Simulation summary

compound & space group & system & method & remark & result & experimental value \\
\hline
β-NaFeO2-type LiInSe2(010) & - & film thickness 8.6 Å & PBE0@PBE & - & theoretical smallest direct gap 3.425 eV & bulk LiInSe2 (Pna21): band gap 2.85 eV \\
Cs2SnCl3I3 & Fmm2, no. 42 & - & GGA-PBE & - & volume per atom 42.6 A^3/atom & - \\
griceite (LiF) & - & V_F×, 32 atoms per supercell & PBE+D3(BJ) & - & theoretical widest DOS gap near the Fermi level EF 5.721 eV; theoretical E_LUMO − E_HOMO 1.546 eV & undoped LiF (Fm-3m): band gap 13.7 eV (single crystal, direct) \\
wurtzite CdS & P63mc & Li substituting for Cd, 1 in 18 & PET-OMat-S (machine-learned potential) & - & ΔE_sub -0.54 eV & - \\
ZnGeN2 & R3m & (11-20) surface, 6.4 Å film & r²SCAN & - & theoretical smallest direct gap 0.987 eV & bulk ZnGeN2 (Pna21): band gap 3.3 eV (approximate value) \\
Ni & Fm-3m, no. 225 & - & WC & - & total magnetic moment per atom 0.64 μB/atom & saturation moment per atom 0.62 μB (0 K) \\
ScAlN2 & C2/m & (010) surface, 4.5 Å film & MACE-MPA-0+D3(BJ) (machine-learned potential) & - & surface energy per unit area 3.08 J/m2 & - \\
MnB2 & P6/mmm, no. 191 & V_Mn×, supercell of 24 atoms, under boron-rich conditions & GGA-PBEsol & - & E_form 0.50 eV & - \\
Cd2SeS & P-4m2, no. 115 & V_Cd× (next to 4 Se), 24 atoms per supercell & GGA-PBE & - & maximum atom-resolved spin moment 0.003 μB & - \\
Y2AlGa3N6 & P1, no. 1 & - & GGA-PBE & doubtful: it includes the strain energy of another functional's geometry & formation energy per atom -0.88 eV per atom & - \\
Ag & - & slab cut parallel to the (0001) plane, approximately 7 Å thick, with Au on the outermost Ag sites & r2SCAN+rVV10 & - & density of states within about 0.2 eV of the Fermi energy 0.280 states/eV per atom & - \\
SnSi3O8 & C2, no. 5 & - & PBE+D3 & - & theoretical widest DOS gap near the Fermi level EF 3.595 eV; theoretical E_LUMO − E_HOMO 3.595 eV & - \\
ZrPtSi & Pnma, no. 62 & - & MACE-MPA-0+D3(BJ) (machine-learned potential) & - & volume per atom 16.1 A^3/atom & volume 16.17 Å³/atom (295 K, diffraction) \\
TaNbSe8(100) & P422, no. 89 & film thickness 11.8 Å & GGA-PBEsol & - & mean NN distance 2.580 Å; slab thickness between the outermost nuclei 9.677 Å; shortest interatomic distance 2.476 Å & - \\
NaSrP(10-10) & P-62m, no. 189 & film thickness 13.3 Å & GGA-PBE & - & ionization potential 2.69 eV & - \\
cubic CsO4Cl & F-43m & (001) surface, 12.1 Å film & r²SCAN & - & mean NN distance 1.756 Å; slab thickness between the outermost nuclei 9.590 Å; shortest interatomic distance 1.445 Å & - \\
Sc2GaN3(100) & Cmc2_1, no. 36 & film thickness 10.7 Å & HSE & - & theoretical smallest direct gap 1.886 eV & - \\
NbSi3C4 & R3m, no. 160 & V_Si× (site 1 of 3), 32-site supercell, all Δμ = 0 relative to the elemental phases & rev-vdW-DF2 & doubtful: it includes the strain energy of another functional's geometry & E_form 5.61 eV & - \\
CoFe & - & slab cut parallel to the (110) plane, approximately 8 Å thick, with Ga on the outermost Fe sites & GGA-PBE & - & density of states within about 0.2 eV of the Fermi energy 0.573 states/eV per atom; spin polarization P close to the Fermi level -13.20 %; maximum atom-resolved spin moment 2.673 μB & - \\
SrAlSi & P-6m2, no. 187 & Bi_Si, 1 out of 8 & GGA-PBEsol & - & ΔE_sub 0.58 eV & - \\
O1-CoO2 & P-3m1, no. 164 & two-dimensional (2D) nanosheet, 3 monolayers & r2SCAN+D3(BJ) & - & total magnetic moment per atom 0.33 μB/atom & - \\
tetragonal Fe2As(100) & P4/nmm, no. 129 & film thickness 7.3 Å & GGA-PBE & - & total magnetic moment per atom 1.55 μB/atom & - \\
BiSbSeTe2 & - & two-dimensional (2D) nanosheet & GGA-PBEsol & doubtful & electron affinity 4.64 eV & - \\
ScAgGe(10-10) & P-62m, no. 189 & film thickness 3.9 Å & GGA-PBE & - & work function 3.84 eV & - \\
Mo2S3Se & P3m1, no. 156 & - & HSE & - & theoretical widest DOS gap near the Fermi level EF 1.244 eV; theoretical E_LUMO − E_HOMO 1.244 eV & Mo2S3Se (alloy, P63/mmc): optical gap 1.79 eV (1 layer, photoluminescence) \\
GeSi3O8 & C2, no. 5 & F_i×, 24 atoms per supercell & PBEsol+D3(BJ) & - & cell spin magnetic moment 1 μB; maximum atom-resolved spin moment 0.519 μB & - \\
HfZr3O8 & Pmm2, no. 25 & V_O× (site 2 of 6), 24-site supercell, all Δμ = 0 relative to the elemental phases & MACE-MPA-0 (machine-learned potential) & - & E_form 5.79 eV & - \\
SrSiN2 & Cmce, no. 64 & - & GGA-PBEsol & - & harmonic average of the effective mass of holes over crystal directions 0.873 m₀ & - \\
In2GaAsSb2(010) & Imm2, no. 44 & film thickness 20.2 Å & GGA-PBE & - & electron affinity 4.49 eV & - \\
NiSeS(001) & P2_1/c, no. 14 & film thickness 8.6 Å & GGA-PBEsol & - & work function 4.85 eV & - \\
Li2TaNbO6 & R-3, no. 148 & - & r2SCAN+D3(BJ)-ATM & - & formation energy per atom -2.87 eV per atom & - \\
SnSi3GeC5 & C222_1, no. 20 & - & GFN1-xTB (tight binding) & - & electron effective mass m* 0.47 m₀ & - \\